DFT results

MnFe₅Pd₂ (I4/mmm)
functional: DFT (PBEsol)
volume: 12.6 Å³/atom

Fe₂NiB (I4̄), +3% uniaxial strain along [100]
functional: DFT (r2SCAN)
volume: 9.7 Å³/atom

Ga2Al3P5 (Cm), +1.5% uniaxial strain along [100]
functional: N12
median energy of the optical transitions: 4.744 eV

MgHg₃SSe₃ (P3m1)
functional: DFT (PBEsol)
bulk modulus: 52 GPa

Pd₇AlGe₂ (I4/mmm)
functional: DFT (r2SCAN)
formation energy: -0.56 eV/atom

Ag₃NbS₂Se₂ (Cmm2)
functional: DFT (PBEsol)
hole mass (harmonic mean over directions): 0.643 m_e
shear modulus (Hill average): 13.69 GPa
Young's modulus (Hill average): 35.35 GPa
Poisson's ratio (Hill average): 0.291
longitudinal speed of sound in a polycrystal: 3.077 km/s

Al4W5 (P-3m1)
functional: DFT (PBEsol)
volume: 15.2 Å³/atom

ZrSe (P6̄2m)
functional: DFT (PBEsol)
density of states within about 0.2 eV of the Fermi level: 0.346 states/eV per atom
shear modulus (Hill average): 39.78 GPa
Young's modulus (Hill average): 106.3 GPa
elastic constant C11: 140.7 GPa
elastic constant C12: 100.1 GPa
elastic constant C13: 75.22 GPa

Sc₃Mn₂IrSnGe₂ (Amm2), +1.5% uniaxial strain along [010]
functional: DFT (PBEsol)
net magnetic moment: 0.61 μB/atom

C₁₀H₈N₂S₂ (P2₁/c)
functional: r²SCAN+D3(BJ)
volume: 10.5 Å³/atom
observed: volume = 10.94 Å³/atom (153 K, diffraction)

Ta₇In (Cmmm)
functional: PET-OMat-S (machine-learned potential)
volume: 18.7 Å³/atom

Mg₃RuPd₂Sn₃ (P6̄2m)
functional: DFT (r2SCAN)
remark: doubtful
density of states within about 0.2 eV of the Fermi level: 0.451 states/eV per atom

Ag₂Al (Pmmn)
functional: DFT (LDA)
volume: 15.7 Å³/atom

PtAu₄ (Immm)
functional: vdW-DF-cx
formation energy: 0.04 eV/atom

IrNi₁₁ (P6̄2m)
functional: BEEF-vdW
formation energy: 0.02 eV/atom

VRuCo₂ (P4/mmm)
functional: vdW-DF-cx
computed band gap: 0.00 eV

KTaN₂ (Fd3̄m)
functional: hybrid DFT (HSE06)
computed band gap: 2.37 eV
observed: KTaN2 (Pbca): band gap = 2.5 eV (powder, diffuse reflectance)

Hf3ZrC2 (R-3m)
functional: PET-MAD-S 1.6 (machine-learned potential)
elastic constant C44: 36.68 GPa
Poisson's ratio (Hill average): 0.243
longitudinal speed of sound in a polycrystal: 4.234 km/s
transverse speed of sound in a polycrystal: 2.467 km/s
elastic Debye temperature: 319.1 K

Zr2Ti4TaMoGe4 (I4mm)
functional: PET-OMAD-S (machine-learned potential)
elastic constant C44: 63.24 GPa
Poisson's ratio (Hill average): 0.340
longitudinal speed of sound in a polycrystal: 5.217 km/s
transverse speed of sound in a polycrystal: 2.570 km/s
elastic Debye temperature: 337.6 K

NiSnBiSb (Pm)
functional: hybrid DFT (HSE06)
density of states within about 0.2 eV of the Fermi level: 0.367 states/eV per atom

MgAl2SnO6 (R3)
functional: SevenNet-l3i5 (machine-learned potential)
formation energy: -2.51 eV/atom

KUF₆ (R3̄)
functional: hybrid DFT (HSE06)
volume: 17.8 Å³/atom

FeCl2F6 (R-3), at 3 GPa
functional: SCAN+rVV10
net magnetic moment: 0.22 μB/atom

Mn2FeCo (Imm2)
functional: SOGGA
net magnetic moment: 1.65 μB/atom